First-principles data

Pt6SiGe2 [P-6, #174] by TPSS => electronic DOS in a window of about ±0.2 eV centered on the Fermi energy 0.212 states/eV per atom
Sn2N [I41/amd] by PBE+D3(BJ) => electronic DOS in a window of about ±0.2 eV centered on the Fermi energy 0.440 states/eV per atom
BaSrNiAsO6 [F-43m, #216], under uniaxial strain of +2% in the [001] direction by PBEsol => cell volume per atom 12 Å³/atom
ordered Mg0.5Zn0.5O [P-6m2, #187] by PBE => theoretical direct band gap 2.053 eV; vs observed: Mg0.5Zn0.5O (alloy, P63mc): band gap = 4.5 eV (film)